{"compound": "Ni3In", "space_group": "P63/mmc", "experiment": "a = 5.32, c = 4.24 Å (Ni3Sn type)", "method": "r2SCAN meta-GGA", "lattice constant a [Å]": 5.288, "lattice constant c [Å]": 4.185, "density [g/cm³]": 9.535, "mean distance to the nearest neighbour [Å]": 2.518, "shortest distance from Ni to its first shell of neighbours [Å]": 2.475, "longest distance from Ni to its first shell of neighbours [Å]": 2.813}
{"compound": "AlF₆LiRb₂", "space_group": "P3̄m1, #164", "method": "HSE06 hybrid DFT", "lattice constant a [Å]": 5.955, "lattice constant c [Å]": 4.953, "density [g/cm³]": 3.481, "mean distance to the nearest neighbour [Å]": 2.067}
{"compound": "Heusler Co₂GaTi", "experiment": "a = 5.848 Å (L2_1)", "method": "r2SCAN meta-GGA", "lattice constant a [Å]": 5.792, "density [g/cm³]": 8.049, "mean distance to the nearest neighbour [Å]": 2.508, "shortest distance from Co to its first shell of neighbours [Å]": 2.508, "longest distance from Co to its first shell of neighbours [Å]": 2.508}
{"compound": "Al₅As₂P₂Sb", "space_group": "R3m, #160", "system": "pressure: 1.5 GPa", "method": "r2SCAN meta-GGA", "lattice constant a [Å]": 3.998, "lattice constant c [Å]": 49.13, "density [g/cm³]": 3.431, "mean distance to the nearest neighbour [Å]": 2.416, "shortest distance from As to its first shell of neighbours [Å]": 2.443, "longest distance from As to its first shell of neighbours [Å]": 2.447}
{"compound": "AgW₅", "space_group": "Cmmm, #65", "system": "under biaxial strain of +2% in the (001) plane", "method": "r2SCAN meta-GGA", "lattice constant a [Å]": 4.643, "lattice constant b [Å]": 9.516, "lattice constant c [Å]": 4.487, "density [g/cm³]": 17.20, "mean distance to the nearest neighbour [Å]": 2.714, "shortest distance from W to its first shell of neighbours [Å]": 2.679}
{"compound": "C54 titanium disilicide", "space_group": "Fddd, #70", "system": "under biaxial strain of -2.4% in the (001) plane", "experiment": "TiSi2 (Fddd): a = 4.8, b = 8.27, c = 8.55 Å (quoted from Rosenkranz and Frommeyer, on the paper's own axes); unstrained TiSi2 (orthorhombic, Fddd): density 4.15 g/cm³ (theoretical density)", "method": "r2SCAN meta-GGA", "lattice constant a [Å]": 4.662, "lattice constant b [Å]": 8.028, "lattice constant c [Å]": 8.578, "density [g/cm³]": 4.305, "mean distance to the nearest neighbour [Å]": 2.522, "shortest distance from Ti to its first shell of neighbours [Å]": 2.541}
{"compound": "AuZn5", "space_group": "P-62m", "system": "at 5 GPa", "method": "r2SCAN meta-GGA", "lattice constant a [Å]": 4.721, "lattice constant c [Å]": 4.330, "density [g/cm³]": 10.41, "mean distance to the nearest neighbour [Å]": 2.670, "shortest distance from Au to its first shell of neighbours [Å]": 2.704, "longest distance from Au to its first shell of neighbours [Å]": 2.726}
{"compound": "Na2Te5", "space_group": "C2/m", "method": "r2SCAN meta-GGA", "lattice constant a [Å]": 9.964, "lattice constant b [Å]": 8.788, "lattice constant c [Å]": 5.906, "density [g/cm³]": 4.736, "mean distance to the nearest neighbour [Å]": 2.966, "β of the conventional cell [°]": 112.0}
{"compound": "Al₃CHf₆N₂", "space_group": "C2/m, #12", "method": "r2SCAN meta-GGA", "lattice constant a [Å]": 5.546, "lattice constant b [Å]": 9.605, "lattice constant c [Å]": 7.408, "density [g/cm³]": 10.36, "mean distance to the nearest neighbour [Å]": 2.424, "β of the conventional cell [°]": 104.4}
{"compound": "Cl₂IMg₃N", "space_group": "Pm, #6", "method": "r2SCAN meta-GGA", "lattice constant a [Å]": 6.510, "lattice constant b [Å]": 3.761, "lattice constant c [Å]": 6.748, "density [g/cm³]": 2.864, "mean distance to the nearest neighbour [Å]": 2.231, "β of the conventional cell [°]": 92.11}
{"compound": "AgO₃Se", "space_group": "P2₁/m, #11", "method": "DFT (PBEsol)", "lattice constant a [Å]": 5.216, "lattice constant b [Å]": 7.054, "lattice constant c [Å]": 6.744, "density [g/cm³]": 6.417, "mean distance to the nearest neighbour [Å]": 1.883, "β of the conventional cell [°]": 101.6}
{"compound": "Co₃Ga₄Mn", "space_group": "P4/mmm, #123", "method": "r2SCAN meta-GGA", "remark": "doubtful: the cells may be in different spin or electronic states, so their differences needn't come from the stated change", "lattice constant a [Å]": 2.851, "density [g/cm³]": 8.680, "mean distance to the nearest neighbour [Å]": 2.492, "shortest distance from Ga to its first shell of neighbours [Å]": 2.467, "longest distance from Ga to its first shell of neighbours [Å]": 2.851}
{"compound": "Cs₃Li₂P₂Rb", "space_group": "Pm, #6", "system": "uniaxial strain ∥ [100]: +1.5%", "method": "r2SCAN meta-GGA", "lattice constant a [Å]": 6.663, "lattice constant b [Å]": 6.306, "lattice constant c [Å]": 6.934, "density [g/cm³]": 3.352, "mean distance to the nearest neighbour [Å]": 3.029, "shortest distance from Cs to its first shell of neighbours [Å]": 3.637}
{"compound": "tantalum(V) oxide", "space_group": "C2/m, #12", "system": "under biaxial strain of -2% in the (100) plane", "experiment": "unstrained Ta2O5 (phase not stated): density 8.2 g/cm³ (given as specific gravity)", "method": "r2SCAN meta-GGA", "lattice constant a [Å]": 8.486, "lattice constant b [Å]": 6.629, "lattice constant c [Å]": 5.491, "density [g/cm³]": 6.165, "mean distance to the nearest neighbour [Å]": 1.861, "shortest distance from Ta to its first shell of neighbours [Å]": 1.839}
{"compound": "CaWO4", "space_group": "I41/a", "system": "+1.5% uniaxial strain along [001]", "experiment": "unstrained CaWO4 (scheelite, I41/a): a = 5.243, c = 11.376 Å (single crystal, single-crystal X-ray diffraction); unstrained CaWO4 (tetragonal, I41/a): density 6.12 g/cm³ (293 K, X-ray density)", "method": "HSE06 hybrid DFT", "lattice constant a [Å]": 5.246, "lattice constant c [Å]": 11.57, "density [g/cm³]": 6.005, "mean distance to the nearest neighbour [Å]": 1.897, "shortest distance from O to its first shell of neighbours [Å]": 1.780, "longest distance from O to its first shell of neighbours [Å]": 1.780}
{"compound": "Al₄N₃P", "space_group": "Cm, #8", "method": "r2SCAN meta-GGA", "lattice constant a [Å]": 12.06, "lattice constant b [Å]": 3.290, "lattice constant c [Å]": 5.700, "density [g/cm³]": 2.990, "mean distance to the nearest neighbour [Å]": 1.956, "β of the conventional cell [°]": 117.3}